First-principles data

HSE run on CuInPI (I212121), +3% shear strain between [010] and [001] (remark: doubtful: the step to a band edge, which was taken from another method's bands, may not hold here) finished: theoretical minimum direct energy gap = 1.089 eV
PET-OMat-S (machine-learned potential) run on Co6GeSi (P4/mmm) finished: Hill shear modulus = 58.69 GPa, VRH Young's modulus = 157.7 GPa, elastic tensor component C11 = 199.0 GPa, elastic tensor component C12 = 145.6 GPa, elastic tensor component C13 = 154.7 GPa, elastic tensor component C33 = 199.4 GPa
GGA-PBE run on Nb8C3N5 (Pmmm), +0.5% biaxial strain in the (001) plane finished: maximum distance from Nb to its first-shell neighbors = 2.279 angstrom, out-of-plane strain ε_⊥ for the (001) orientation = -0.558 %
GGA-PBEsol run on stannite-type CZTSe, -1.6% biaxial strain in the (001) plane finished: volume = 22.5 Å3/atom [expt.: unstrained Cu2ZnSnSe4 (I-42m): volume = 22.93 Å³/atom (diffraction)]
r²SCAN run on MoSnS4 (Cmmm) (remark: doubtful: it includes the strain energy of another functional's geometry) finished: formation enthalpy = -0.37 eV/atom
GGA-PBEsol run on orthorhombic tridymite (silica) (C222_1), -0.8% biaxial strain in the (100) plane finished: volume = 15.1 Å3/atom [expt.: unstrained SiO2 (C2221): volume = 15.08 Å³/atom (diffraction)]
GGA-PBEsol run on MgHf2O5 (Cmcm), +1% biaxial strain in the (010) plane, other dimensions held finished: mean distance to the closest neighbouring atom = 2.017 angstrom, minimum first-shell distance around Hf = 1.971 angstrom, maximum distance from Hf to its first-shell neighbors = 2.227 angstrom
HSEsol run on ScY3O6 (P-3m1) finished: theoretical band gap = 4.71 eV